DFT results

r2SCAN with HSE06 band edges predicts that the HfO2–MnTi interface (remark: a learned potential made the glass; doubtful) has a p-type Schottky barrier height of 4.30 eV.
dielectric-dependent PBE0 gives Al0.7B0.3N/GaN (remark: a learned potential made the glass) a calculated band-gap energy of the gate insulator of 4.56 eV.
r2SCAN meta-GGA predicts that PrPd2As2 (I4/mmm) (remark: 4f levels left out) has a calculated VBM–CBM gap of 0.00 eV.
r2SCAN+rVV10 with HSE06 band edges gives Pnma CaH2(001) on Pn-3m Cu2O(111) a valence band step from Cu2O to CaH2 of -0.877 eV and a conduction band step from Cu2O to CaH2 of 1.30 eV.
r2SCAN+rVV10 predicts that ZnGeP2(110) on a NaHoS2(10-14) substrate has a work of separation of 0.654 J/m2, a shortest film–substrate distance of 2.37 Å and an interfacial dipole of 1.24 eV.
In the lab, CuScS2 (P3m1) shows a volume of 18.40 Å³/atom (diffraction). r2SCAN meta-GGA gives CuScS2 (P3m1) an atomic volume of 18.1 Å^3/atom.
r2SCAN+rVV10 gives the NaTaO3(120)–TiN(001) interface an interfacial separation of 2.06 Å.
r2SCAN+rVV10 predicts that Fe3C(011) on a MgAs4(100) substrate has a shortest film–substrate distance of 2.31 Å and an interfacial dipole of -0.307 eV.
r2SCAN+rVV10 gives V (Im-3m) (partner: MgO(001), face: (1 1 0)) a r2SCAN+rVV10 work of adhesion to MgO(001) of 1.06 J/m2.
r2SCAN with HSE06 band edges gives the Al2O3–Zn3Ti interface (remark: a learned potential made the glass; doubtful) a p-type Schottky barrier height of 4.58 eV.
r2SCAN meta-GGA predicts that the ZrO2–GaPb interface (remark: a learned potential made the glass; this method failed a lab check: effective work function on HfO₂) has an effective metal work function of 4.09 eV.
r2SCAN+rVV10 with HSE06 band edges predicts that YN(100) on top of AgInS2(110) has a valence band step from AgInS2 to YN of 0.320 eV and a conduction band step from AgInS2 to YN of -0.0684 eV.
r2SCAN with HSE06 band edges predicts that the HfSiO4–Lu3Pt interface (remark: a learned potential made the glass; doubtful) has a p-type Schottky barrier height of 4.94 eV.
r2SCAN+rVV10 gives cubic CdS(110) on an Y2Ti2O7(110) substrate a work of separation of 0.505 J/m2, a shortest film–substrate distance of 2.22 Å and an interfacial dipole of 1.06 eV.
r2SCAN+rVV10 gives Cu2SnS3(010) on a GdGaO3(100) substrate a work of separation of 1.24 J/m2, a shortest film–substrate distance of 2.09 Å and an interfacial dipole of 1.26 eV.
r2SCAN+rVV10 with HSE06 band edges gives Na2Te(111) on top of MoSe2(0001) a valence band step from MoSe2 to Na2Te of 0.637 eV and a conduction band step from MoSe2 to Na2Te of 1.96 eV.